Ba2IrPtO6 (space group Fm-3m) was studied in DFT-PBEsol (remark: doubtful: the cells may be in different spin or electronic states, so their differences needn't come from the stated change), where its average DOS within approximately ±0.2 eV of the Fermi level equals 1.112 states/eV per atom. LiNbO3-type zinc metastannate (space group R3c) (+1.5% biaxial strain in the (11-20) plane) was studied in rigid-ion Morse (force field), where its mean atomic volume equals 11.2 Å3/atom. Within HISS, PuSn3 (space group Pm-3m) (remark: not the ground state) is found to have a mean atomic volume of 25.1 Å3/atom. As measured, PuSn3 (Pm-3m) has a volume of 24.81 Å³/atom (diffraction). Within DFT (LDA), InPbSb (space group P6_3mc) (on the lattice of InSnSb) is found to have a calculated Eg of 0.00 eV. Within PBE+U, FeInO5Ti (space group P-1) is found to have a highest spin moment of any atom of 4.260 Bohr magnetons. Within AM05, CdF6Si (space group R-3) (remark: doubtful) is found to have a mh* (harmonic average over directions) of 3.167 m₀. Within GLLB-SC, Cd2Mg2SSe3 (space group P3m1) is found to have a mh* (harmonic average over directions) of 0.502 m₀. Within r2SCAN+D3(BJ), trigonal Se (space group P3121) (+2.25% shear strain between [0001] and [1-100]) (remark: doubtful: it relaxed to a cell whose proportions differ from the given one's by over 8%) is found to have a calculated direct gap Eg,dir of 1.220 eV. As measured, unstrained Se (P3221) has a smallest direct gap of 1.95 eV (at an unstated temperature). Mo2Si4TaTi (space group Pmm2) was studied in DFT-r2SCAN, where its cell parameter a equals 3.123 Å, its lattice parameter b equals 7.958 Å, its unit-cell edge length c equals 4.785 Å, its density equals 7.443 g/cc, its mean nearest-neighbor separation equals 2.592 Å and its smallest first-neighbour distance of silicon equals 2.564 Å. Within MACE-MPA-0 (machine-learned potential), Ba2Au4GaGe3 (space group P-4m2) is found to have a modulus of rigidity (Hill average) of 27.65 GPa, a VRH-averaged elastic modulus E of 72.84 GPa, an elastic stiffness constant C11 of 107.7 GPa, an elastic stiffness constant C12 of 36.09 GPa, an elastic stiffness constant C13 of 53.71 GPa and an elastic stiffness constant C33 of 94.79 GPa. carbon diselenide (space group P4_2/mnm) (at 0.5 GPa) was studied in rVV10, where its calculated Eg equals 1.73 eV. O12Sc6W (space group R-3) (+2% uniaxial strain along [1-100]) was studied in DFT-r2SCAN (remark: doubtful), where its CBM effective mass equals 4.57 m₀. Within PET-MAD-S 1.6 (machine-learned potential), AlPt2 (space group I4/mmm) is found to have a mean atomic volume of 14.6 Å3/atom. Within SOGGA, stannite copper cadmium germanium selenide (space group I-42m) (-1.5% biaxial strain in the (100) plane) is found to have a ΔE vs. the undeformed cell of 2.130 meV/atom and a mean in-plane stress σ∥ (positive = tensile) of -0.984 GPa. Sc6HfGeN (space group F-43m) was studied in MS-B86bl, where its ΔHf equals -0.48 eV per atom. Al2AsIn3Sb4 (space group Imm2) was studied in SevenNet-0 (machine-learned potential), where its mean atomic volume equals 32.4 Å3/atom. Ni5S (space group C2/m) was studied in HISS (remark: doubtful: a missing or small moment may come from starting with too little spin, or none), where its average DOS within approximately ±0.2 eV of the Fermi level equals 0.396 states/eV per atom. Within MS2, Ba2O5Sc2 (space group P4/mmm) (at 6 GPa) (remark: doubtful) is found to have a mh* (harmonic average over directions) of 1.096 m₀. Within LAK, CO2 (space group Pa-3) (at 3 GPa) is found to have a calculated direct gap Eg,dir of 7.464 eV. CaNPPb2 (space group P4/mmm) was studied in PET-OMat-S (machine-learned potential), where its mean atomic volume equals 23.6 Å3/atom. Hf3Rh2Ru (space group P4/mmm) was studied in MACE-MPA-0 (machine-learned potential), where its wavenumber of the lowest-lying optical phonon at the Brillouin zone centre (negative if imaginary) equals 59.72 cm-1. Al2C3Zr2 (space group C2/m) was studied in MACE-MPA-0 (machine-learned potential), where its wavenumber of the lowest-lying optical phonon at the Brillouin zone centre (negative if imaginary) equals 124.0 cm-1. Within DFT-PBEsol, Pt2Sn4Zn (space group R-3m) is found to have a ΔHf of -0.42 eV per atom. NaCd2AlTe4 (space group I-42m) was studied in DFT-HSE06, where its mean atomic volume equals 34.8 Å3/atom.